Within r2SCAN, Y2Mn2CoCuGe4 in C222 is found to have a lowest ω<sub>opt</sub>(Γ) (< 0 if imaginary) of 54.15 1/cm.
Within r2SCAN, Ga<sub>4</sub>InP<sub>5</sub> in R3m (under uniaxial strain of +1% in the [0001] direction) is found to have an elastic strain energy of 1.053 meV per atom and a uniaxial normal stress (compression negative) of 1.581 GPa.
Within PBEsol, Zn<sub>2</sub>HgCdS<sub>4</sub> in I-4 is found to have an elastic stiffness constant C<sub>13</sub> of 59.48 GPa, an elastic stiffness constant C<sub>33</sub> of 85.60 GPa, an elastic stiffness constant C<sub>44</sub> of 34.72 GPa, a Poisson's ratio from the Hill-averaged bulk and shear moduli of 0.342, a longitudinal sound speed in the polycrystalline material of 4.334 km/s and a transverse sound velocity v<sub>t</sub> of the polycrystalline aggregate of 2.123 km/s.
Within r2SCAN+rVV10, Tl<sub>2</sub>O in P-3m1 is found to have a volume of 22.9 Å³/atom. Measurements on Tl2O (R-3m) find a volume of 22.51 Å³/atom (diffraction).